r²SCAN predicts that Ca1 Pd4 Si3 in P2₁/m, monoclinic has a volume per atom of 16.6 Å³/atom.
r2SCAN+rVV10 predicts that KSn4Se8 in R-3m has a volume per atom of 31.9 Å³/atom.
HSE predicts that Ag1 F6 Lu1 Rb2 in P2₁/c, monoclinic has a volume per atom of 18.8 Å³/atom.
HSEsol predicts that S3 Te1 Zn4 in Pmn2₁, orthorhombic has a volume per atom of 21.2 Å³/atom.
r²SCAN gives SrRuSi2 in Cmcm a volume per atom of 19.6 Å³/atom.
r²SCAN predicts that 1T-LiTiS2 in P-3m1 has a volume per atom of 16.1 Å³/atom. In the lab, it shows a volume of 16.03 Å³/atom (diffraction).
r2SCAN+rVV10 gives In4SnTe7 in Pmn21 a volume per atom of 37.7 Å³/atom.
optB86b-vdW gives Al1 H4 Na1 in I4₁/a, tetragonal a volume per atom of 11.3 Å³/atom. In the lab, it shows a volume of 11.92 Å³/atom (diffraction).